Computed values

InI (indium monoiodide) (Cmcm, orthorhombic) by revPBE (remark: it relaxed far from the starting structure) => static dielectric constant 26.3; vs measured: static permittivity 25.7
rhombohedral neodymium aluminum oxide by PBEsol => static dielectric constant 24.5; vs measured: static permittivity 22.3 (perovskite, at microwave frequency)
mullite-type Mn2BiO5 by HSE06+D3 => static dielectric constant 25.2
chalcopyrite CdSiAs2 (I-42d) by r2SCANh => static dielectric constant 12.9
tetragonal potassium azide by PBE => static dielectric constant 6.4; vs measured: static permittivity 6.9
fergusonite lanthanum orthoniobate (C2/c, monoclinic) by r2SCAN0 => static dielectric constant 22.8; vs measured: static permittivity 19.3 (microwave dielectric ceramic)
zinc-blende cuprous bromide by revPBE => static dielectric constant 10.2; vs measured: static permittivity 8 (zincblende, 298 K)
CoGa2O4 (Imma) by HSEsol => static dielectric constant 10.1; vs measured: CoGa2O4 (spinel, Fd-3m): static permittivity 9.2 (single crystal, 0.2-9.2 GHz)
wurtzite beryllia (P6_3mc, hexagonal) by PBE => static dielectric constant 7.3; vs measured: static permittivity 6.8 (99.5% BeO ceramic)
Na2WO4 (disodium tungstate) (Fd-3m, cubic) by PBEsol => static dielectric constant 6.1; vs measured: static permittivity 5.7 (ceramic, microwave frequency, cold sintered, optimised sintering and heat treatment)
MgTe2O5 (Pbcn, orthorhombic) by PBE+D3 => static dielectric constant 16.0; vs measured: static permittivity 10.5 (ceramic, at 5.3 GHz)
malayaite (SnCaSiO5) by RPBE => static dielectric constant 17.6; vs measured: static permittivity 11.4 (polycrystal, microwave dielectric measurement)
rock-salt potassium fluoride by LDA => static dielectric constant 5.4; vs measured: static permittivity 5.5 (table mostly at 300 K)
Bi4Si3O12 (I-43d) by HSEsol => static dielectric constant 14.7; vs measured: static permittivity 13.3 (ceramic, at 15 GHz, tape sintered at 900 C)
CoNb2O6 (Pbcn) by r2SCAN+D4, with HSE06's ε∞ => static dielectric constant 24.1; vs measured: static permittivity 33 (298 K, component 33, at 5-500 kHz)
SrGeO3 (strontium metagermanate) (Pm-3m, cubic) by r2SCAN+D3 => static dielectric constant 19.4; vs measured: static permittivity 100 (perovskite, approximate, powder compact, capacitance at 100 kHz, decompressed high-pressure phase, far-IR reflectivity and capacitance)